sodium lithium gallium telluride (NaLiGa2Te4) in I-4 was studied in DFT-r2SCAN, where its V/N equals 32 Å^3/atom.
Within DFT-r2SCAN, rubidium silver oxide (RbAgO2) in Pmmm is found to have a theoretical density of 5.41 g/cm3 and an energy of cohesion of 3.07 eV/atom.
strontium hexafluorotitanate in Fm-3m was studied in r²SCAN+U, where its calculated smallest valence-to-conduction band separation at the same k-point equals 5.56 eV.
rubidium uranium beryllium phosphide (RbUBe4P4) in P4/mmm was studied in DFT-r2SCAN, where its bulk modulus B equals 64 GPa.
lead scandium tantalate in R3 was studied in DFT-r2SCAN, where its theoretical density equals 8.98 g/cm3, its E_hull (compound itself excluded from the hull) equals 12 meV/atom and its energy of cohesion equals 6.06 eV/atom.
Within HSE06+D3, sodium lanthanum iodide (NaLaI4) in P2/m is found to have a calculated smallest valence-to-conduction band separation at the same k-point of 3.17 eV, a calculated band gap with SOC of 2.89 eV, a theoretical density of 4.70 g/cm3 and an E_hull (compound itself excluded from the hull) of 83 meV/atom.
Within DFT-HSE06, calcium zirconium oxide (Ca2ZrO4) in Cmc21 is found to have a calculated energy band gap of 4.6 eV.
FeCr(BO3)2 in R-3 was studied in DFT-r2SCAN, where its V/N equals 9 Å^3/atom.
bismuth diselenide in C2/m was studied in a Pourbaix diagram (r²SCAN+rVV10, with tabulated energies of ions and oxides), where its maximum fraction of atoms other than O and H dissolved or released as gas at pH 7 between −0.7 and 0.7 V equals 67 %, its volume ratio of oxygen-containing solid products to the parent phase at its least stable potential between −0.7 and 0.7 V at pH 7 equals 0.0 and its worst-case Pourbaix instability (pH = 7, E = −0.7 to 0.7 V) equals 0.98 eV/atom.
InGa3 in Cm was studied in DFT-r2SCAN, where its calculated energy band gap equals 0.0 eV.
GdPt3B2 in P6/mmm was studied in DFT-r2SCAN, where its bulk modulus B equals 222 GPa.
Cs2OsCl4F2 in I4/mmm was studied in r²SCAN+rVV10, where its V/N equals 27 Å^3/atom.
Within DFT-PBEsol, copper tin sulfide (Cu3SnS5) in R3m is found to have a theoretical density of 4.72 g/cm3 and a density of states at the Fermi level of 0.32 per eV per atom.
In2Ti3TeO12 in Cmm2 was studied in DFT-r2SCAN, where its net spin moment equals 0.0 μB/atom.
Within DFT-PBE, TiVMo2 in F-43m is found to have a V/N of 15 Å^3/atom.
YPt2B in P6222 was studied in DFT-r2SCAN, where its V/N equals 16 Å^3/atom.